Q: What does MACE-MPA-0 (machine-learned potential) give for ordered Pd2In0.5Ga0.5Al2 [C2/m] (at 6 GPa) (remark: without LO-TO splitting)?
A: The highest phonon wavenumber at q = 0 (without LO–TO splitting) is 340 cm^-1.

Task: estimate the Stillinger-Weber (force field) result for 8H-ZnS (biaxially strained by -3.6% in the (10$\bar{1}$0) plane, cell otherwise fixed) (remark: without LO-TO splitting).
Answer: highest phonon wavenumber at q = 0 (without LO–TO splitting) 572 cm^-1
When unstrained ZnS (F-43m) is measured, the highest zone-centre phonon is 277 cm⁻¹ (Raman scattering at room temperature).

Q: What does PET-OMAD-S+D3(BJ) (machine-learned potential) give for tetragonal SnSi$_4$C$_5$ [I$\bar{4}$] (remark: without LO-TO splitting)?
A: The highest phonon wavenumber at q = 0 (without LO–TO splitting) is 826 cm^-1.

Q: What does DFT-PBEsol give for CuPt-ordered InGaAs$_2$ [R3m] (remark: without LO-TO splitting)?
A: The highest phonon wavenumber at q = 0 (without LO–TO splitting) is 246 cm^-1.

Q: What does DFT-PBEsol give for trigonal Mg$_2$CdHgTe$_4$ [P3m1] (+1% isotropic strain within the (0001) plane) (remark: without LO-TO splitting)?
A: The highest phonon wavenumber at q = 0 (without LO–TO splitting) is 258 cm^-1.

Task: estimate the DFT-PBEsol result for V2MoRu [P4/mmm] (remark: without LO-TO splitting).
Answer: highest phonon wavenumber at q = 0 (without LO–TO splitting) 300 cm^-1

Q: What does DFT-PBEsol give for Cu2InAlS4 [I-42m] (remark: without LO-TO splitting)?
A: The highest phonon wavenumber at q = 0 (without LO–TO splitting) is 448 cm^-1.

Q: What does DFT-PBEsol give for rhombohedral In$_5$N$_2$PAs$_2$ [R3m] (remark: without LO-TO splitting)?
A: The highest phonon wavenumber at q = 0 (without LO–TO splitting) is 506 cm^-1.

Q: What does r²SCAN+D3(BJ)-ATM give for rhombohedral CsAuCl$_6$ [R$\bar{3}$] (remark: without LO-TO splitting)?
A: The highest phonon wavenumber at q = 0 (without LO–TO splitting) is 329 cm^-1.

Task: estimate the DFT (LDA) result for FeSi-type RuGe (under uniaxial strain of -3% in the [001] direction) (remark: without LO-TO splitting).
Answer: highest phonon wavenumber at q = 0 (without LO–TO splitting) 311 cm^-1

Task: estimate the PET-MAD-S 1.6 (machine-learned potential) result for rhombohedral Rb$_3$YI$_6$ [R$\bar{3}$] (remark: without LO-TO splitting).
Answer: highest phonon wavenumber at q = 0 (without LO–TO splitting) 149 cm^-1

Q: What does DFT-r2SCAN give for tetragonal FrCs$_4$HBr$_4$ [I4/m] (remark: without LO-TO splitting)?
A: The highest phonon wavenumber at q = 0 (without LO–TO splitting) is 401 cm^-1.

Q: What does SevenNet-l3i5 (machine-learned potential) give for rhombohedral KNbO3 [R3m] (remark: without LO-TO splitting)?
A: The highest phonon wavenumber at q = 0 (without LO–TO splitting) is 583 cm^-1.
As measured, it has a highest zone-centre phonon of 600 cm⁻¹ (A1(TO) frequency).

Task: estimate the DFT-PBEsol result for rhombohedral BaTiO3 [R3m] (+1% uniaxial strain along [11-20]) (remark: without LO-TO splitting).
Answer: highest phonon wavenumber at q = 0 (without LO–TO splitting) 513 cm^-1
Measurements on unstrained BaTiO3 (R3m) find a highest zone-centre phonon of 522 cm⁻¹ (single crystal, Raman scattering).

Q: What does DFT-PBEsol give for rhombohedral Zr$_3$Co$_4$Zn [R$\bar{3}$m] (remark: without LO-TO splitting)?
A: The highest phonon wavenumber at q = 0 (without LO–TO splitting) is 230 cm^-1.

Q: What does SevenNet-0 (machine-learned potential) give for trigonal MgYIr$_2$Ga$_2$ [P$\bar{3}$m1] (remark: without LO-TO splitting)?
A: The highest phonon wavenumber at q = 0 (without LO–TO splitting) is 262 cm^-1.